Calculated properties

Q: What does r²SCAN give for EuZnH4 (No. 88)?
A: The maximum local magnetic moment is 6.67 μB, the μ_0M_s is 1.16 T and the lowest energy among non-FM spin configurations, referenced to FM is 7 meV per magnetic atom.

Q: What does r2SCAN+U give for Fe2As2O7 (P1)?
A: The maximum local magnetic moment is 3.43 μB, the μ_0M_s is 0.00 T and the lowest energy among non-FM spin configurations, referenced to FM is -7 meV per magnetic atom.

Q: What does PBE give for CsFeO(SeO3) (No. 4)?
A: The maximum local magnetic moment is 3.21 μB, the μ_0M_s is 0.00 T and the lowest energy among non-FM spin configurations, referenced to FM is -489 meV per magnetic atom.

Task: estimate the r2SCAN+U+rVV10 result for Mn2O3 (No. 15).
Answer: maximum local magnetic moment 3.34 μB, μ_0M_s 0.00 T and lowest energy among non-FM spin configurations, referenced to FM -32 meV per magnetic atom
Experiment gives Mn2O3 (Pbca) an ordered moment of 4.2 μB (for Mn, 2 K, neutron powder diffraction).